formula  space group  system  functional  remark  result  experiment
TaAs  P63/mmc  -  DFT-PBEsol  -  volume per atom 17.0 A^3/atom  -
CoCu3  R-3m  -  vdW-DF2  -  magnetic moment 0.42 Bohr magnetons per atom  -
antiperovskite La3InN  Pm-3m  -3% biaxial strain in the (001) plane  optB88-vdW  -  volume per atom 26.4 A^3/atom  unstrained La3InN (Pm-3m): volume 26.96 Å³/atom (diffraction)
Ga5AlP4As2  Cm  -  PET-OMat-S+D3(BJ) (machine-learned potential)  -  lowest ω_opt(Γ) (< 0 if imaginary) 61.38 cm-1  -
Si6C5Ge  Cm  +1% (001) biaxial strain  DFT-PBE  -  unit-cell edge length a 17.20 angstrom; b lattice parameter 3.196 angstrom; c-axis length 5.294 angstrom; mass per unit volume 3.437 g/cm^3; mean NN distance 1.944 angstrom; minimum first-shell distance around C 1.869 angstrom  -
Ca3ZnO4  Pm-3m  -  DFT-r2SCAN  -  calculated minimum direct band gap 1.749 eV  -
cubic Laves phase Au2Pb  -  +2.4% (110) biaxial strain  DFT-r2SCAN  -  volume per atom 22.1 A^3/atom  unstrained Au2Pb (Fd-3m): volume 20.75 Å³/atom (diffraction)
Sr2HfMnO6  P4/mmm  -  DFT-PBE  not the ground state; doubtful  electronic density of states near the Fermi level (within about 0.2 eV) 0.146 states/eV per atom; spin polarization near the Fermi level 80.67 %  -
Pt4Si3Ge  Pm  +3% equibiaxial strain in (001), other strain components zero  DFT-r2SCAN  -  electronic density of states near the Fermi level (within about 0.2 eV) 0.249 states/eV per atom; E_strain 30.27 meV/atom; ⟨σ∥⟩ (tension positive) 9.648 GPa  -
Ba2SnPbO6  P4/mmm  -  SevenNet-0 (machine-learned potential)  without LO-TO splitting  highest Γ-point phonon frequency 593 cm-1  -
c-Na3SbS4  -  -  MACE-MPA-0+D3(BJ) (machine-learned potential)  -  volume per atom 22.2 A^3/atom  Na3SbS4 (P-421c): volume 23.39 Å³/atom (diffraction)
AlCoPtNi  Pmmm  +1% uniaxial strain along [001]  EAM (force field)  -  volume per atom 13.0 A^3/atom  -
GeSi2N4  Pm  -1% strain applied along the [001] axis  DFT-PBE  -  volume per atom 11.3 A^3/atom  -
Ti4C3N  Pm-3m  on the lattice of Zr4C3N  DFT-r2SCAN  -  electronic density of states near the Fermi level (within about 0.2 eV) 0.281 states/eV per atom  -
ZnSiO3  R32  -  DFT-PBE  doubtful: it includes the strain energy of another functional's geometry  E_form -2.00 eV/atom  ZnSiO3 (phase not stated): formation enthalpy -1260 kJ/mol, or -2.612 eV/atom (298 K)
SnWO5  Amm2  -  DFT-r2SCAN  doubtful: the gap is so narrow that the bands may be inverted  hole effective mass (harmonic mean over directions) 2.171 m_e  -